With PET-OMAD-S (machine-learned potential), we obtain for MgZrCu4 in F-43m a shear modulus (Hill average) of 57.29 GPa, a Young's modulus (Hill average) of 147.8 GPa, an elastic constant C11 of 173.6 GPa, an elastic constant C12 of 89.53 GPa, an elastic constant C44 of 70.48 GPa and a Poisson's ratio (Hill average) of 0.290.
With DFT (r2SCAN), we obtain for tetragonal ordered Ba₃Mg₀.₅Hg₀.₅ in I4/mmm, #139 a bulk modulus of 11 GPa.
Calculations on cubic TaCo₄Au in F-43m, #216 (spins ferromagnetic) with hybrid DFT (HSE06) yield a calculated band gap of 0.0 eV.
With DFT (LDA), we obtain for trigonal TiTa₂S₂Se₄ in P3m1, #156 a reflectance at 589 nm of 28.61 %, a refractive index at 589 nm of 3.177, an extinction coefficient at 589 nm of 0.594, a refractive index at 193 nm of 1.755 and an extinction coefficient at 193 nm of 2.052.
With DFT (PBEsol), we obtain for trigonal BaGd₂Se₃ in P-3m1, #164 (on the lattice of BaLa2Se3) a mean distance to the nearest neighbour of 3.041 Å and a mean distance from the Gd site to its 6 nearest neighbours of 2.990 Å.
Calculations on triclinic C₁₀H₁₀Cl₂CdN₆O₂ in P-1, #2 with HSE06+D3 yield a longest distance from H to its first shell of neighbours of 1.083 Å.
With DFT (r2SCAN), we obtain for orthorhombic Sr₂Bi₂S₇ in Imma, #74 a lattice constant a of 10.49 Å, a lattice constant b of 10.93 Å, a lattice constant c of 10.31 Å, a density of 4.596 g/cm³ and a mean distance to the nearest neighbour of 2.653 Å.
Calculations on tetragonal ordered Ba₁.₅Ca₀.₅Ag₂SeTeF₂ in I4mm, #107 (+1.6% biaxial strain in the (001) plane) with hybrid DFT (HSE06) yield a strain normal to the (001) plane of -2.139 %.
With DFT (r2SCAN), we obtain for tetragonal CdPd₅AlGa in I4mm, #107 a density of 10.18 g/cm³, a mean distance to the nearest neighbour of 2.641 Å, a lattice constant a of 4.119 Å, a lattice constant c of 14.25 Å and a mean distance from the Cd site to its 12 nearest neighbours of 2.889 Å.
With vdW-DF3-opt2, we obtain for Hf4GaO8 in F-43m (-0.5% biaxial strain in the (001) plane) a density of states within about 0.4 eV of the Fermi level of 0.231 states/eV per atom.
With DFT (r2SCAN), we obtain for W2Co3Ag3 in Amm2 (at 5 GPa) a lattice constant a of 4.312 Å, a lattice constant b of 5.322 Å, a lattice constant c of 9.774 Å, a density of 12.85 g/cm³, a mean distance to the nearest neighbour of 2.464 Å and a shortest distance from Co to its first shell of neighbours of 2.291 Å.
Calculations on triclinic C₃₀H₁₂O₄ in P-1, #2 with HSE06+D3(BJ) yield a calculated smallest direct gap of 1.991 eV. As measured, C30H12O4 (P-1) has an optical gap of 2.2 eV (film, UV-vis absorption onset).
With SevenNet-0 (machine-learned potential), we obtain for CoAu7 in I4/mmm (remark: doubtful) a bulk modulus of 127 GPa.
Calculations on trigonal ordered SnW₀.₅Mo₀.₅Te₄ in P3m1, #156 with r2SCAN+rVV10 yield a reflectance at 589 nm of 40.71 %, a refractive index at 589 nm of 3.357, an extinction coefficient at 589 nm of 1.915, a refractive index at 193 nm of 1.298 and an extinction coefficient at 193 nm of 2.102.
Calculations on orthorhombic Hf₂Si₂CGe₃ in Cmm2, #35 with SOGGA yield a density of states within about 0.2 eV of the Fermi level of 0.384 states/eV per atom.
Calculations on tetragonal ordered CaAl₀.₅Ga₀.₅N in P4mm, #99 with r2SCAN-L (remark: doubtful) yield a density of states within about 0.4 eV of the Fermi level of 0.166 states/eV per atom.
With mBEEF, we obtain for trigonal La₃In₂Ga in P-3m1, #164 a calculated band gap of 0.0 eV.
With SG4, we obtain for monoclinic CoNi₇Si₂Ge₂ in Pm, #6 a density of states within about 0.4 eV of the Fermi level of 0.462 states/eV per atom.
Calculations on hexagonal Mg₂PdAl in P6₃/mmc, #194 with hybrid DFT (HSE06) yield a formation energy of -0.6 eV/atom.
Calculations on monoclinic HgInAs in C2/m, #12 (+1.2% uniaxial strain along [001]) with DFT (PBEsol) (remark: doubtful) yield an energy relative to the unstrained cell of 0.723 meV/atom.
With hybrid DFT (HSE06), we obtain for UPt2In in I4/mmm (+2% biaxial strain in the (001) plane) a calculated band gap of 0.0 eV.
With r2SCAN+SOC, we obtain for cubic PuRh₃ in Pm-3m, #221 (+2.4% biaxial strain in the (111) plane) a density of states within about 0.2 eV of the Fermi level of 2.698 states/eV per atom, a mean Fermi velocity of 1.173 10⁵ m/s, an energy relative to the unstrained cell of 16.61 meV/atom and a mean in-plane stress, positive in tension of 6.663 GPa.
With hybrid DFT (HSE06), we obtain for tetragonal Pb₃Cd₂S₅ in I4/mmm, #139 a lattice constant a of 4.140 Å, a lattice constant c of 28.33 Å, a density of 6.885 g/cm³ and a mean distance to the nearest neighbour of 2.710 Å.
Calculations on triclinic ZnAs₂F₁₂ in P-1, #2 (at 6 GPa) with HSE06+BSE yield a binding energy of the lowest direct exciton of 2.366 eV, an energy of the lowest bright exciton of 5.553 eV and a refractive index at 589 nm with excitons of 1.588.
With DFT (PBEsol), we obtain for monoclinic Cr₅Te₈ in C2/m, #12 a volume of 24 Å³/atom.
Calculations on Ca2Nb2SnGe in Cmcm (+1% uniaxial strain along [010]) with DFT (PBEsol) yield a density of states within about 0.4 eV of the Fermi level of 0.624 states/eV per atom, an energy relative to the unstrained cell of 0.582 meV/atom and a uniaxial stress, positive in tension of 0.791 GPa.
With HSEsol, we obtain for monoclinic Co₃NiAl₂ in Cm, #8 (-1.6% biaxial strain in the (100) plane) a density of states within about 0.2 eV of the Fermi level of 0.283 states/eV per atom, a spin polarisation near the Fermi level of -16.39 % and a largest spin moment on one atom of 1.790 μB.
With r2SCAN-L, we obtain for monoclinic Sr₂Ni₂As₂N in C2/m, #12 (+2% uniaxial strain along [001]) a density of states within about 0.2 eV of the Fermi level of 0.626 states/eV per atom.
With DFT (PBEsol), we obtain for rhombohedral ordered Cd₀.₆Hg₀.₂Zn₀.₂S in R3m, #160 a formation energy of -0.5 eV/atom.
Calculations on monoclinic RuAsSe in P2₁, #4 with DFT (PBEsol) (remark: without LO-TO splitting) yield a highest zone-center phonon of 321 cm-1.
With DFT (LDA), we obtain for monoclinic Ge₂TiSe₂Te₂ in C2/m, #12 (remark: doubtful: the cell's symmetry or starting geometry may have kept it from a lower structure) a density of states within about 0.2 eV of the Fermi level of 0.316 states/eV per atom.
Calculations on IrNiPd4 in Amm2 (-1.5% biaxial strain in the (001) plane) with MACE-MPA-0 (machine-learned potential) yield an energy relative to the unstrained cell of 5.775 meV/atom and a mean in-plane stress, positive in tension of -4.313 GPa.